DFT results

[PBE] Si3GeSSe7, two-dimensional crystal (remark: doubtful): work function Φ = 5.40 eV
[PBEsol] LuAlP2 (P3m1, #156), on the lattice of ScAlP2: mean nearest-neighbour distance = 2.388 Å, average Lu-site bond length (4 nearest neighbors) = 2.553 Å
[PBE+D3(BJ)] WMo3S8 (P-6m2, #187), -1.5% uniaxial strain along [11-20] (remark: doubtful): m_e* = 0.57 m_0
[HSE06+D3(BJ)] Hg3S2Se (I-4m2, #119), on the lattice of Cd3S2Se: calculated minimum direct band gap = 0.249 eV
[PBEsol] PbCaH4 (Pmn2_1, #31): min. optical phonon freq. at Γ (imag. as negative) = 24.15 cm⁻¹
[PBEsol+D3] PbHgSe2, two-dimensional crystal, +1.5% biaxial strain in its plane (remark: without LO-TO splitting): highest-frequency Γ mode without LO–TO splitting = 182 cm⁻¹
[rigid-ion Morse (force field)] MgZn3O4 (Amm2, #38), +1.5% uniaxial strain along [001]: E_strained − E_unstrained = 0.930 meV/atom, σ_uniaxial (tensile > 0) = 1.642 GPa
[PBEsol] Ba2LaRuO6 (R-3): highest spin magnetic moment among all atomic sites = 1.966 μB; vs experiment: Ba2LaRuO6 (P-1): ordered moment = 1.96 μB (powder, for Ru, neutron diffraction)